Calculated properties

According to rVV10, C6H14CuN4O12 in P-1 has a volume of 9 Å3/atom. Experimentally, it has a volume of 9.05 Å³/atom (148 K, diffraction).

At the r2SCAN level, Ru₃RhCo₆ in P3m1, no. 156 (+4.5% [11̄00] uniaxial strain) shows a N(E) within ~0.2 eV of EF of 1.014 states/eV per atom, a spin polarisation in the vicinity of the Fermi level of -19.03 % and a max. atomic spin moment ms of 2.049 Bohr magnetons.